ScHf<sub>3</sub>C<sub>2</sub>Te<sub>2</sub> [No. 187] by MS2 → N(E) within ~0.4 eV of E<sub>F</sub> 0.318 states/eV per atom
MnPdNi<sub>4</sub> [No. 216], tetrahedral magnetic structure by r²SCAN → N(E) within ~0.4 eV of E<sub>F</sub> 1.192 states/eV per atom, highest spin magnetic moment among all atomic sites 4.091 μB
Sc<sub>2</sub>In<sub>4</sub>Te<sub>3</sub>S<sub>5</sub> [No. 6] by vdW-DF2 → N(E) within ~0.4 eV of E<sub>F</sub> 0.326 states/eV per atom
ZrTi<sub>6</sub>C<sub>2</sub>N<sub>5</sub> [No. 8], -3% uniaxial deformation along [010], cell otherwise fixed by SOGGA → N(E) within ~0.4 eV of E<sub>F</sub> 0.328 states/eV per atom
MoNi<sub>9</sub>Sb<sub>2</sub> [No. 123] by v2-sregTM → N(E) within ~0.4 eV of E<sub>F</sub> 0.954 states/eV per atom
Mn<sub>7</sub>Al<sub>2</sub>O<sub>6</sub> [No. 12] by GGA-PBEsol → N(E) within ~0.4 eV of E<sub>F</sub> 0.484 states/eV per atom, spin polarization P close to the Fermi level -18.45 %, highest spin magnetic moment among all atomic sites 3.088 μB
PdNi<sub>5</sub>Te<sub>6</sub>Se<sub>2</sub> [No. 160], at 1 GPa by GGA-PBEsol → N(E) within ~0.4 eV of E<sub>F</sub> 0.592 states/eV per atom
Pd<sub>5</sub>P [No. 67] by vdW-DF3-opt1 → N(E) within ~0.4 eV of E<sub>F</sub> 0.900 states/eV per atom
VCo<sub>5</sub>Ga<sub>6</sub> [No. 71] by MS-PBEl → N(E) within ~0.4 eV of E<sub>F</sub> 0.415 states/eV per atom, spin polarization P close to the Fermi level 16.29 %, highest spin magnetic moment among all atomic sites 1.767 μB
PdPtS<sub>4</sub> [No. 29], using the PdPtSe<sub>4</sub> cell parameters by r²SCAN (remark: doubtful: a control may not isolate what it is meant to, or may not be quite as described) → N(E) within ~0.4 eV of E<sub>F</sub> 0.561 states/eV per atom
In<sub>5</sub>GaN<sub>3</sub>Sb<sub>3</sub> [No. 156] by r²SCAN → N(E) within ~0.4 eV of E<sub>F</sub> 0.297 states/eV per atom
pyrochlore Y<sub>2</sub>Ru<sub>2</sub>O<sub>7</sub>, under biaxial strain of -2% in the (001) plane by optPBE-vdW → N(E) within ~0.4 eV of E<sub>F</sub> 0.726 states/eV per atom, spin polarization P close to the Fermi level -13.38 %, highest spin magnetic moment among all atomic sites 0.322 μB; vs measured: unstrained Y2Ru2O7 (cubic pyrochlore, Fd-3m): ordered moment 1.36 μB (for Ru, neutron powder diffraction)
CeAsSb [P4/nmm] by GGA-PBEsol (remark: doubtful: the average over energy may be far from the value at the Fermi level itself, and can even change the other way) → N(E) within ~0.4 eV of E<sub>F</sub> 1.761 states/eV per atom
PuB2C [R-3m] by HSE → N(E) within ~0.4 eV of E<sub>F</sub> 0.282 states/eV per atom, spin polarization P close to the Fermi level 42.02 %, highest spin magnetic moment among all atomic sites 4.479 μB
La<sub>2</sub>NiSb [No. 62], +1% uniaxial deformation along [001] by r²SCAN → N(E) within ~0.4 eV of E<sub>F</sub> 0.744 states/eV per atom, strain energy 0.459 meV/atom, longitudinal stress in uniaxial tension (+) or compression (−) 0.479 GPa
Ti<sub>8</sub>FeCo<sub>3</sub>In<sub>4</sub> [No. 1], at 4 GPa by HSE → N(E) within ~0.4 eV of E<sub>F</sub> 0.465 states/eV per atom
Cu2SnTe3 [Cm], Cm order by GGA-PBEsol → N(E) within ~0.4 eV of E<sub>F</sub> 0.371 states/eV per atom, total energy with respect to the Imm2-ordered phase 33.68 meV/atom
FePt<sub>4</sub>PdSb [No. 123] by GGA-PBEsol → N(E) within ~0.4 eV of E<sub>F</sub> 0.602 states/eV per atom, highest spin magnetic moment among all atomic sites 3.294 μB, MAE per unit volume (positive for easy-axis anisotropy) -1.115 MJ/m³, orbital moment m<sub>orb</sub> of the most strongly magnetic element 0.063 μB
Ta3Co4Ge2Si2 [Immm], on the lattice of Zr3Co4Ge2Si2 by BLYP → N(E) within ~0.4 eV of E<sub>F</sub> 0.618 states/eV per atom
PbVO<sub>3</sub> [No. 123] by HSE → N(E) within ~0.4 eV of E<sub>F</sub> 0.311 states/eV per atom
Nb2GaSn3 [Fdd2] by GGA-PBEsol → N(E) within ~0.4 eV of E<sub>F</sub> 0.557 states/eV per atom
KRuO3 [Pm-3m] by WC → N(E) within ~0.4 eV of E<sub>F</sub> 0.757 states/eV per atom
Ca<sub>3</sub>Cu<sub>3</sub>Ga<sub>6</sub>Sn<sub>2</sub>Si [No. 5], at 9 GPa by mBEEF → N(E) within ~0.4 eV of E<sub>F</sub> 0.207 states/eV per atom
HfPb [No. 63] by LDA → N(E) within ~0.4 eV of E<sub>F</sub> 0.521 states/eV per atom
La4OsRhFe2Si8 [Cm], +1% biaxial strain in the (001) plane by GGA-PBEsol → N(E) within ~0.4 eV of E<sub>F</sub> 0.541 states/eV per atom, strain energy 2.623 meV/atom, average in-plane stress (tensile positive) 2.439 GPa
Co<sub>6</sub>NiSn<sub>2</sub>Si<sub>2</sub> [No. 156], using the Co<sub>6</sub>NiGe<sub>2</sub>Si<sub>2</sub> cell parameters by HSE → N(E) within ~0.4 eV of E<sub>F</sub> 0.286 states/eV per atom, spin polarization P close to the Fermi level -13.36 %, highest spin magnetic moment among all atomic sites 1.817 μB
Ti<sub>2</sub>NbAl<sub>9</sub> [No. 12] by LDA → N(E) within ~0.4 eV of E<sub>F</sub> 0.364 states/eV per atom
HfZrMo2Si2 [Pmn21] by MS0 → N(E) within ~0.4 eV of E<sub>F</sub> 0.423 states/eV per atom
V<sub>2</sub>W<sub>4</sub>C<sub>3</sub>N<sub>3</sub> [No. 156] by LDA → N(E) within ~0.4 eV of E<sub>F</sub> 0.311 states/eV per atom
LaCuO<sub>3</sub> [No. 167] by LDA → N(E) within ~0.4 eV of E<sub>F</sub> 0.253 states/eV per atom
V<sub>5</sub>Ag<sub>7</sub> [No. 12] by GGA-PBEsol → N(E) within ~0.4 eV of E<sub>F</sub> 0.900 states/eV per atom, spin polarization P close to the Fermi level 11.76 %, highest spin magnetic moment among all atomic sites 1.688 μB
Mn₂YC₂ [#139], AFM stacking of FM (110) layers by r²SCAN → N(E) within ~0.4 eV of E<sub>F</sub> 0.787 states/eV per atom, highest spin magnetic moment among all atomic sites 0.848 μB, energy relative to the FM-initialized state 207.6 meV per Mn atom